First-principles data

1. NiIn2 (No. 140): r2SCAN meta-GGA net spin moment 0.00 μ_B/atom
2. Ga2P3N7 (No. 18): r2SCAN meta-GGA net spin moment 0.00 μ_B/atom
3. WMo2Ni3Pd3 (No. 57): r2SCAN meta-GGA net spin moment 0.00 μ_B/atom
4. Na2MgRuH6 (No. 225): r2SCAN meta-GGA net spin moment 0.00 μ_B/atom
5. Sc2CO (No. 187): r2SCAN meta-GGA net spin moment 0.00 μ_B/atom
6. Ag2HgSiS4 (No. 82): r2SCAN+rVV10 net spin moment 0.00 μ_B/atom
7. Y2AgAlO5 (No. 187): r2SCAN meta-GGA net spin moment 0.00 μ_B/atom
8. TiCo6Al (No. 225): r2SCAN meta-GGA net spin moment 0.91 μ_B/atom
9. Pd4Cu4Al (No. 139): r2SCAN meta-GGA net spin moment 0.00 μ_B/atom
10. Zr4Pb3C2 (No. 187): r2SCAN meta-GGA net spin moment 0.00 μ_B/atom
11. ordered Hg0.45Cd0.55Te0.2S0.8 (No. 81): r2SCAN+rVV10 net spin moment 0.00 μ_B/atom
12. Hg4Zn3BeSe8 (C2): r2SCAN+rVV10 net spin moment 0.00 μ_B/atom
13. La4Nb6O19 (No. 23): r2SCAN meta-GGA net spin moment 0.00 μ_B/atom
14. MnCoRhSb (No. 129): r2SCAN meta-GGA net spin moment 1.50 μ_B/atom [measured: MnCoRhSb (alloy, F-43m): saturation moment per atom = 1.375 μB (5 K, SQUID magnetometry)]
15. Sc16Al5N12 (No. 51): r2SCAN meta-GGA net spin moment 0.00 μ_B/atom
16. LiFe7Co16Sn7P (No. 216): r2SCAN meta-GGA net spin moment 1.31 μ_B/atom
17. CsBaHf4Sb4N2 (P4/mmm): r2SCAN meta-GGA net spin moment 0.00 μ_B/atom
18. SbTe2 (No. 12): r2SCAN+D4 net spin moment 0.00 μ_B/atom
19. Y5Zr3N8 (R-3m): r2SCAN+rVV10 net spin moment 0.00 μ_B/atom
20. Ba4CeMn3(PO4)8 (No. 12): r2SCAN+U (remark: the magnetic order is undecided) net spin moment 0.06 μ_B/atom
21. LiBaAgTe2 (No. 119): r2SCANh net spin moment 0.00 μ_B/atom
22. Li2CdSiSe4 (P-421m): r2SCAN meta-GGA net spin moment 0.00 μ_B/atom
23. KFeO2 (No. 198): GGA-PBEsol net spin moment 0.00 μ_B/atom
24. Pa3As4 (I-43d): r2SCAN meta-GGA net spin moment 0.41 μ_B/atom
25. In3Mo2S7 (No. 174): optB86b-vdW net spin moment 0.00 μ_B/atom
26. BaTiN2 (No. 146): r2SCAN meta-GGA net spin moment 0.00 μ_B/atom
27. Hf2ZrIn2N2 (No. 166): r2SCAN meta-GGA net spin moment 0.00 μ_B/atom
28. ScTi5N3 (No. 12): GGA-PBEsol net spin moment 0.00 μ_B/atom
29. Mn2Ga2Se5 (No. 164): r2SCAN+rVV10 net spin moment 0.00 μ_B/atom
30. Hf10Ge7 (P-31m): r2SCAN meta-GGA net spin moment 0.00 μ_B/atom
31. RbNa2CaPd6B2 (No. 191): r2SCAN meta-GGA net spin moment 0.00 μ_B/atom
32. AgInSiS4 (No. 82): r2SCAN meta-GGA net spin moment 0.00 μ_B/atom